{"formula": "HoRu3B2 (holmium ruthenium boride)", "sg": "P6/mmm, No. 191", "xc": "PBE", "modulus of rigidity [GPa]": 107.7, "E-modulus [GPa]": 279}
{"formula": "Ac2Ti2O7 (actinium titanium oxide)", "sg": "Cmc21, No. 36", "xc": "r2SCAN", "average volume per atom [Å3/atom]": 13}
{"formula": "KGe2N3", "sg": "C2/c, No. 15", "xc": "r2SCAN", "mass density [g/cc]": 4.55, "formation energy with respect to competing phases [meV per atom]": -110, "atomization energy per atom [eV per atom]": 4.14}
{"formula": "Cs2KLaF6 (cesium potassium lanthanum fluoride)", "sg": "I4/m, No. 87", "xc": "HSE06", "calculated Eg^dir [eV]": 8.34}
{"formula": "Li2PtO2 (lithium platinum oxide)", "sg": "Immm, No. 71", "xc": "r2SCAN", "mass density [g/cc]": 7.67, "formation energy with respect to competing phases [meV per atom]": 27, "atomization energy per atom [eV per atom]": 4.37}
{"formula": "LiBF4", "sg": "I41/amd, No. 141", "measured": "LiBF4 (orthorhombic): density = 1.967 g/cm³", "xc": "HSE06", "calculated Eg^dir [eV]": 11.24, "mass density [g/cc]": 2.55, "formation energy with respect to competing phases [meV per atom]": 65}
{"formula": "SrAl2Si2 (strontium aluminum silicide)", "sg": "I4/mmm, No. 139", "xc": "r2SCAN", "net magnetic moment μ [μ_B/atom]": 0.0}
{"formula": "intermetallic Fe5CoPd2", "sg": "R-3m, No. 166", "xc": "r2SCAN", "formation enthalpy [eV per atom]": 0.0}
{"formula": "Cd2Os2O7", "sg": "Fd-3m", "measured": "smallest direct gap = 0.16 eV (pyrochlore, 0 K, optical conductivity)", "xc": "HSE06", "calculated Eg^dir [eV]": 1.66, "mass density [g/cc]": 9.03}
{"formula": "Ba3WO6 (barium tungsten oxide)", "sg": "I4/m, No. 87", "xc": "HSE06", "calculated bandgap energy [eV]": 4.2}
{"formula": "wurtzite MnO", "sg": "P63mc, No. 186", "xc": "r2SCAN", "me* [m_0]": 0.39}
{"formula": "Bi2O3 (bismuth oxide)", "sg": "P-421c, No. 114", "measured": "volume = 16.91 Å³/atom (diffraction)", "xc": "r2SCAN", "average volume per atom [Å3/atom]": 17}